PBE run on ordered Sn1.5Ge1.5Pb2 (Imm2, #44) finished: softest optical mode frequency at q = 0 (negative if unstable) = 14.55 1/cm
HSE06 run on RuWO5 (P4/nmm, #129) finished: calculated E_g = 0.00 eV
PBEsol run on Cs3Rb2Br2I3 (I4/mmm), +2.4% uniaxial strain along [001] finished: mean transverse strain ε_trans = -0.223 %
PET-OMAD-S (machine-learned potential) run on ZnSiO3 (Imm2, #44), [010] axis strained uniaxially by -3% finished: mean atomic volume = 8.6 Å3/atom [observed: unstrained ZnSiO3 (C2/c): volume 11.05 Å³/atom (diffraction)]
revPBE run on NaAgSe (P4/nmm, #129) (remark: doubtful: the gap is so narrow that the bands may be inverted) finished: average electron effective mass = 0.07 mₑ
SevenNet-0+D3(BJ) (machine-learned potential) run on ordered ZnSe0.4Te0.6 (R3m, #160), under biaxial strain of +2% in the (10-10) plane finished: energy relative to the unstrained structure = 4.651 meV/atom, average in-plane stress (tensile positive) = 1.431 GPa
PBE run on T′-Nd2CuO4, under biaxial strain of -3% in the (001) plane, other dimensions fixed finished: mean nearest-neighbor separation = 2.129 Å, shortest Cu nearest-neighbour distance = 1.916 Å, largest Cu–ligand distance in the first coordination shell = 1.916 Å
SCAN run on CdHgZnSe3 (P3m1, #156) finished: average electron effective mass = 0.04 mₑ
LDA run on ZrTiVN3 (P3m1, #156), [1-100] axis strained uniaxially by -0.8% finished: density of states within about 0.2 eV of the Fermi energy = 0.508 states/eV per atom
PBEsol run on In3GaAl2N6 (P3m1, #156) finished: cell length a = 3.325 Å, c lattice constant = 32.75 Å, density = 5.847 g/cm³, mean nearest-neighbor separation = 1.978 Å
PBE run on Sb2S3, 2D form, fixed Sb2Se3 cell finished: average electron effective mass = 0.20 mₑ
PBEsol run on ordered In0.5Ga0.5AlO3 (Cm, #8) finished: shortest In nearest-neighbour distance = 2.095 Å, largest In–ligand distance in the first coordination shell = 2.205 Å
PBE run on ordered Hf0.5Zr0.5SeTe, 2D form finished: work function Φ = 4.94 eV
r2SCAN run on BaPt2 (Fd-3m) finished: mean atomic volume = 21.6 Å3/atom
PBEsol run on Si-II, [110] axis strained uniaxially by -1.2% finished: mean atomic volume = 14.9 Å3/atom [observed: unstrained Si (Fd-3m): volume 20.02 Å³/atom (300 K, diffraction)]
LDA run on RuCoB2 (P21/m, #11), fixed FeCoB2 cell finished: density of states within about 0.2 eV of the Fermi energy = 0.714 states/eV per atom
PBEsol run on MgHgSe10 (C2/m) finished: mean atomic volume = 24.3 Å3/atom
MACE-MPA-0 (machine-learned potential) run on ordered VGe0.25Sn0.75 (Cm, #8) finished: softest optical mode frequency at q = 0 (negative if unstable) = -35.96 1/cm
PBEsol run on W2CrO9 (Cmmm) (remark: doubtful: it includes the strain energy of another functional's geometry) finished: heat of formation = -1.85 eV/atom
PBEsol run on Ta2MoHg (Fm-3m, #225) finished: mean atomic volume = 17.5 Å3/atom
PBE run on C7Si5 (Cm) finished: mean atomic volume = 9.8 Å3/atom
AM05 run on TaSbO5 (Pm, #6) (remark: doubtful: it includes the strain energy of another functional's geometry) finished: heat of formation = -1.96 eV/atom
PET-OMAD-S (machine-learned potential) run on VMo4 (Fmmm, #69) finished: heat of formation = -0.05 eV/atom
PET-OMat-S (machine-learned potential) run on La2AlFeO6 (P4/mmm, #123) finished: mean atomic volume = 11.3 Å3/atom